DFT results

Task: estimate the r²SCAN result for CGeMn₃ [Pm3̄m] (no spin).
Answer: volume 10.5 Å³/atom
In the lab, CGeMn3 (I4/mcm) shows a volume of 11.68 Å³/atom (diffraction).

Q: What does GGA-PBE give for BNb₂Si₂Ta₄ [Amm2]?
A: The volume is 15.6 Å³/atom.

Q: What does r²SCAN+rVV10 give for I₂MnNi [P3m1]?
A: The volume is 25.6 Å³/atom.

Q: What does r²SCAN+rVV10 give for MnTh2S5 [C2/c]?
A: The volume is 21.8 Å³/atom.

Task: estimate the r²SCAN result for H₃Ho₃In₂Mg₃Pd [P6̄2m].
Answer: volume 17.9 Å³/atom

Q: What does r²SCAN give for Fe₂InTa [Fm3̄m] (no spin)?
A: The volume is 14.0 Å³/atom.

Task: estimate the r²SCAN+U result for CeLiO₂ [P2₁/c].
Answer: volume 12.7 Å³/atom

Task: estimate the r²SCAN result for YCo3B2 [P6/mmm] (no spin).
Answer: volume 10.7 Å³/atom
Experiment gives YCo3B2 (P6/mmm) a volume of 11.11 Å³/atom (diffraction).